First-principles data

[HSE] Nd1 O3 Sm1 (Cm, No. 8) (remark: 4f levels left out): calculated Eg (direct) = 5.27 eV
[r²SCAN] Ba2 K5 Mn1 Si2 (Amm2, No. 38): ΔHf = -0.21 eV per atom
[r²SCAN] epsilon-Ag2V4O11 (C2/m, No. 12): volume per atom = 12.3 Å^3/atom; vs measured: volume = 12.13 Å³/atom (diffraction)
[HSE] RaBaFe2O5 (C2): calculated band gap Eg = 4.05 eV
[r²SCAN] Ag3 Na1 S2 (R-3m, No. 166): volume per atom = 21.3 Å^3/atom; vs measured: Ag3 Na1 S2 (Fd-3m): volume = 19.66 Å³/atom (diffraction)
[DD-RSH-CAM with spin-orbit coupling] LaBiO2Te (Cmcm): calculated Eg^dir − Eg (DD-RSH-CAM) = 0.21 eV
[r²SCAN+rVV10] Se3 Y2 (Fddd, No. 70): magnetic moment per atom = 0.00 μ_B/atom
[GGA-PBE] α-quartz BeF2 (P3121, No. 152): volume per atom = 12.0 Å^3/atom; vs measured: volume = 11.21 Å³/atom (100 K, diffraction)
[r²SCAN+U] La2 Ni1 O6 Rh1 (P21/m, No. 11): density = 7.21 g/cc, ΔE vs. competing phases = 14 meV/atom
[r²SCAN] As2 Co5 Si2 Ti4 (Cmm2, No. 35): largest atomic magnetic moment = 1.24 μB, Js = 0.09 T, absolute DOS spin polarization at EF = 15 %, energy advantage of parallel spin alignment over the best alternative arrangement = 20 meV per magnetic atom
[r²SCAN+rVV10] Co2O2(SO4)·3H2O (Cc), no spin: calculated band gap Eg = 1.81 eV
[r²SCAN] B2 Mn2 Sc1 (I4/mmm, No. 139): ΔHf = -0.49 eV per atom